DFT results

Ga2Al2SbAs3 (Cm) (+2.25% biaxial strain in the (010) plane) was studied in WC (remark: doubtful: the gap is so narrow that the bands may be crossed or inverted), where its computed energy gap equals 0.06 eV. Within hybrid DFT (HSE06), GeCr2SiS6 (R3) (remark: not the ground state) is found to have a computed energy gap of 1.80 eV. Within DFT-PBE, LiBiI4 (Imma, No. 74) ((001) plane strained biaxially by -1%) is found to have a computed energy gap of 1.72 eV. BaSrHfZrO6 (Pmmm, No. 47) (+1% [001] uniaxial strain, lateral dimensions fixed) was studied in DFT (r2SCAN), where its computed energy gap equals 3.93 eV. GaAl2As2P (Cm, No. 8) (uniaxial strain ∥ [100]: +1.2%) was studied in HSE06@PBE, where its computed energy gap equals 2.05 eV. ZnGePAs (I212121) (+1% uniaxial strain along [010]) was studied in DFT-PBE, where its computed energy gap equals 0.51 eV. Within DFT-PBEsol, Sr2HfSnO6 (P4/m) (-1% biaxial strain in the (001) plane) is found to have a computed energy gap of 3.70 eV. Cd3SSeTe (P3m1, No. 156) (fixed Hg3SSeTe cell) was studied in PW91, where its computed energy gap equals 0.00 eV. Within PBE0, Al2NP (P-6m2) is found to have a computed energy gap of 1.97 eV. barium indium oxide (Ba2In2O5) (Ima2, No. 46) was studied in HSE06@PBE, where its computed energy gap equals 2.25 eV. In experiments on it, the optical gap is 2.94 eV (at an unstated temperature, by diffuse reflectance spectroscopy, on a polycrystal). Within PW91, Mn3PtNi2Sb3 (P3m1, No. 156) is found to have a computed energy gap of 0.00 eV. Sr2TiSnO6 (P4/mmm, No. 123) was studied in rSCAN, where its computed energy gap equals 2.27 eV. 6H-ZnS (P63mc) (started as P63mc (form 2)) was studied in PBE0@PBE, where its computed energy gap equals 3.93 eV. When it is measured, the band gap is 3.84 eV (6H). Within DFT (LDA), AlInO3 (P6_3/mmc, No. 194) is found to have a computed energy gap of 2.51 eV. Within DFT (LDA), CsPt2Se3 (R-3m, No. 166) is found to have a computed energy gap of 0.92 eV. GeSiN2O (Cm, No. 8) ((001) plane strained biaxially by -2.4%) was studied in DFT-PBEsol, where its computed energy gap equals 4.00 eV.